tetragonal Hf$_2$Pd$_3$Ag [#99], (110) surface, 9.7 Å film by r2SCAN => average nearest-neighbor distance 2.709 Å, geometric slab thickness excluding atomic radii 7.486 Å, smallest interatomic separation 2.653 Å
monoclinic PtPd$_5$ [#12], (100) surface, 9.0 Å film by r2SCAN => surface energy σ 1.56 J/m2
tetragonal Ti$_4$VPd$_3$ [#123], (110) surface, 10.2 Å film by LDA => electronic DOS in a window of about ±0.2 eV centered on the Fermi energy 1.399 states/eV per atom, spin polarization around the Fermi energy 8.67 %, maximum spin magnetic moment on a single atom 1.463 μB
tetragonal CaRhSi [#129], (100) surface, 10.2 Å film by r2SCAN => electronic DOS in a window of about ±0.2 eV centered on the Fermi energy 0.541 states/eV per atom
trigonal Hf$_3$NbS$_8$ [#164], neutral interstitial Nb (Nb$_\text{i}$), 36-atom cell, from the pure elements by SOGGA (remark: doubtful: it includes the strain energy of another functional's geometry) => formation energy E$_f$ -2.10 eV
monoclinic Cs$_2$AuCdO [#11], (010) surface, 9.7 Å film by HSE06 => calculated VBM–CBM gap 0.75 eV
CuBS2 [I-42d], Ti substituting for Cu, 10% Ti by PBEsol => total magnetic moment per cell 2.926 μB, maximum spin magnetic moment on a single atom 1.423 μB
LaY4Au5 [P4/mmm] by PBEsol => elastic tensor component C$_{33}$ 129.8 GPa, elastic tensor component C$_{44}$ 31.96 GPa, ν (Hill average) 0.343, longitudinal sound velocity v$_l$ (polycrystalline) 3.550 km/s, polycrystalline transverse sound velocity 1.737 km/s, Debye characteristic temperature from elastic data 204.3 K
K2CdCl4 [C2/m], Se substituting for Cl (next to 2 Cd), 1 in 16 by PBEsol+SOC => total magnetic moment per cell 0.973 μB, maximum spin magnetic moment on a single atom 0.469 μB, largest orbital moment magnitude on any atom 0.033 μB
Sr2TaO4 [I4/mmm], (100) surface, 6.0 Å film by r2SCAN => electronic DOS in a window of about ±0.2 eV centered on the Fermi energy 0.362 states/eV per atom
rhombohedral ordered Zn$_{0.5}$Cd$_{0.5}$GeO$_3$ [#146] by PBEsol => electron effective mass m* 0.19 m₀
rhombohedral ordered In$_{1.5}$Ga$_{0.5}$O$_3$ [#148], Mg on the Ga site (MgGa) (site 1 of 2), 1 in 4 by PBEsol => energy of substitution 0.53 eV
monoclinic La$_3$Pt$_4$Zn$_4$ [#12], Ni on the Zn site (NiZn), 1 in 12 by PBEsol => energy of substitution 0.61 eV
orthorhombic ScHfIr$_2$ [#71] by r2SCAN => volume per atom 17.0 Å³ per atom
cubic MgPdNiIn [#216] by PBEsol => bulk modulus K 124 GPa
RbK₄CuO₂Se [No. 123] by HSE06 => calculated maximum gap around the Fermi energy 2.643 eV, calculated energy separation between the highest filled and lowest empty states 2.643 eV
tetragonal SrAu$_2$Sn$_2$ [#129], (100) surface, 7.0 Å film by rMS-RPBEl (remark: doubtful: it includes the strain energy of another functional's geometry) => surface energy σ 0.65 J/m2
hexagonal Au$_4$Ag$_7$ [#187] by MS-B86bl => electronic DOS in a window of about ±0.4 eV centered on the Fermi energy 0.283 states/eV per atom
tetragonal ScZrS [#129], neutral antisite Sc on the Zr sublattice (ScZr), 24-atom cell by r2SCAN+SOC => electronic DOS in a window of about ±0.4 eV centered on the Fermi energy 0.704 states/eV per atom
orthorhombic YScIr [#62], (010) surface, 12.7 Å film by HSE06 => calculated VBM–CBM gap 0.00 eV
cubic Ag$_4$TeO$_4$S [#198], Si on the S site (SiS), 1 in 4 by HISS => calculated maximum gap around the Fermi energy 1.440 eV, calculated energy separation between the highest filled and lowest empty states 0.055 eV
trigonal ordered NaNbSe$_{1.5}$S$_{0.5}$ [#156], neutral H in an interstitial position (H$_\text{i}$), 32-atom cell by r2SCAN => largest displacement magnitude among host-lattice atoms 0.073 Å
monoclinic SnS [#11], neutral O in an interstitial position (O$_\text{i}$), 32-atom cell by HSE06 => calculated maximum gap around the Fermi energy 1.044 eV, calculated energy separation between the highest filled and lowest empty states 1.044 eV [experimental value: undoped SnS (orthorhombic (GeS-type, Pnma)): band gap = 1.16 eV (single crystal, 20 K, x-polarised optical absorption)]
hexagonal Ti$_2$Sn [#194], Nb on the Ti site (NbTi) (14-fold site), 1 in 24 by vdW-DF2 => electronic DOS in a window of about ±0.4 eV centered on the Fermi energy 0.957 states/eV per atom